First-principles data

GGA-PBEsol run on Al3GaP2As2 in Pm, ε_[001] = +0.8%, uniaxial (remark: doubtful) finished: static relative permittivity = 12
PET-OMat-S (machine-learned potential) run on AlIn3P2As2 in Amm2, Amm2-ordered, unlike-pair fraction 42% finished: energy relative to the Pmm2 ordering = 6.266 meV per atom
MACE-MPA-0 (machine-learned potential) run on Mn2CsB2 in I4/mmm finished: formation energy = 0.3 eV/atom
HSE06 hybrid DFT run on PbVCs2Cl6 in Fm-3m finished: largest single-site spin moment (m_max) = 2.642 μ_B
PBE+D3(BJ) run on titanium disulfide (TiS2) in P-3m1 finished: lattice parameter along the a axis = 3.357 angstrom, cell parameter along the c axis = 5.519 angstrom, ρ_calc = 3.451 g/cm^3, mean nearest-neighbour distance = 2.409 angstrom [measured: a = 3.407, c = 5.695 Å (1T, CdI2-type), density = 3.27 g/cm³ (C6)]
PET-OMAD-S (machine-learned potential) run on GaInN2 in P3m1, ε_biax = +3% in the (11-20) plane finished: V/N = 14 Å³/atom
r2SCAN meta-GGA run on TaW3Se6Te2 in P-6m2 finished: density of states within about 0.4 eV of the Fermi energy = 0.219 states/eV per atom
GGA-PBEsol run on Pt6CoMn in P4mm finished: density of states within about 0.4 eV of the Fermi energy = 1.119 states/eV per atom, largest single-site spin moment (m_max) = 3.646 μ_B
AM05 run on lanthanum copper oxysulfide (LaCuOS) in P4/nmm finished: V/N = 16 Å³/atom [measured: volume = 17.00 Å³/atom (diffraction)]
PW91 run on WTi2VO8 in C2/m finished: magnetic moment per atom = 0.2 Bohr magnetons per atom
GGA-PBE run on Ti2NbMoO8 in C2/m, ε_biax = -3% in the (010) plane finished: density of states within about 0.4 eV of the Fermi energy = 0.391 states/eV per atom, near-EF spin polarization = 27.74 %, largest single-site spin moment (m_max) = 1.460 μ_B
PBE+D3 run on zinc silicon nitride (ZnSiN2) in R-3m finished: effective mass of electrons = 0.43 m_0
GGA-PBEsol run on face-centered cubic gold, ε_biax = -1.5% in the (001) plane finished: ρ_calc = 19.31 g/cm^3, mean nearest-neighbour distance = 2.843 angstrom, shortest Au–neighbor distance in the first coordination shell = 2.843 angstrom, d_max from Au to its first coordination shell = 2.904 angstrom, out-of-plane strain normal to (001) = 2.677 % [measured: unstrained Au (Fm-3m): density = 19.3 g/cm³ (pure)]
GGA-PBE run on GaMoAs in I4mm finished: density of states within about 0.2 eV of the Fermi energy = 0.216 states/eV per atom, average electron speed at the Fermi level = 3.575 10⁵ m/s
GGA-PBE run on BaSe in Fm-3m, on the lattice of PbSe finished: calculated smallest valence-to-conduction band gap at the same k-point = 1.593 eV [measured: unstrained BaSe (NaCl structure, Fm-3m): smallest direct gap = 3.66 eV (2 K, at X)]
r2SCAN meta-GGA run on silver indium telluride (AgInTe2) in R-3m finished: formation energy = -0.3 eV/atom [measured: AgInTe2 (I-42d): formation enthalpy = -115.1 kJ/mol (powder, 298 K, solid-state EMF at 420-489 K)]
MACE-MPA-0 (machine-learned potential) run on NbRuSr2O6 in P4/mmm finished: bulk elastic modulus = 153 GPa
PBE+D3(BJ) run on 1T-hafnium diselenide in P-3m1 finished: calculated smallest valence-to-conduction band gap at the same k-point = 1.365 eV [measured: smallest direct gap = 2.02 eV (1T, reflectivity)]
DFT-LDA run on InCuGa2 in P4/mmm finished: V/N = 17 Å³/atom
HSE06@PBE run on Ge6TeSe5 in Cm, ε_[001] = -1.2%, uniaxial (remark: doubtful: the step to a band edge, which was taken from another method's bands, may not hold here) finished: calculated smallest valence-to-conduction band gap at the same k-point = 0.305 eV
GGA-PBEsol run on MoSeTe, sheet finished: mean nearest-neighbour distance = 2.596 angstrom, thickness between the outermost atoms = 3.605 angstrom, lattice parameter along the a axis = 3.319 angstrom, ⟨d⟩ from the Mo site to its 6 NNs = 2.633 angstrom
GW (G0W0@PBE) run on 1T-HfS2 in P-3m1 finished: calculated band gap Eg = 1.8 eV [measured: band gap = 1.7 eV]
RPBE run on AgZn2Sn in F-43m finished: V/N = 20 Å³/atom
DFT-LDA run on AuReO4 in I41/a finished: hole effective mass (harmonic mean over directions) = 1.525 m_0